Tb5Tl3 (P63/mcm): theory against experiment

### Volume
| source | value | notes |
|---|---|---|
| r2SCAN | 29.33 Å³/atom | calculated |
| lab | 28.78 Å³/atom | diffraction |